According to r²SCAN+rVV10, orthorhombic CdSb (Pbca) has a formation energy from the elements of -0.08 eV per atom. In the lab, it shows a formation enthalpy of -15.1 kJ/mol, or -0.0781 eV/atom (298 K).
According to r²SCAN0, fluorite CdF₂ (Fm3̄m) has an ion-clamped dielectric constant of 2.43. Experimentally, it has an electronic permittivity of 2.4 (fluorite).
At the PET-MAD (a learned potential that was trained on r²SCAN), at its own relaxed structure and not DFT's level, Mo2C (Pbcn) shows a volume of 12.4 Å³ per atom.
At the HSE06 hybrid DFT level, beryllonite (NaBePO4) (P21/c) shows a static dielectric constant ε_0 of 6.7.
According to r²SCAN+D4, CaWO4 (I41/a) has a static dielectric constant ε_0 of 10.3. Measurements on CaWO4 (I41/a) find a static permittivity of 10 (ceramic, microwave frequency, sintered 1150 C).
At the DFT (PBEsol) level, B1 NaH shows a theoretical energy band gap of 3.61 eV.
At the r²SCAN+rVV10 level, perovskite BaZrS3 (Pnma) shows a static dielectric constant ε_0 of 61.5. When BaZrS3 (Pnma) is measured, the static permittivity is 80 (distorted perovskite (GdFeO3 type), single crystal, impedance spectroscopy).
At the r²SCAN+rVV10 level, Ag7PbP3S12 (P21/c) shows a formation energy from the elements of -0.30 eV per atom.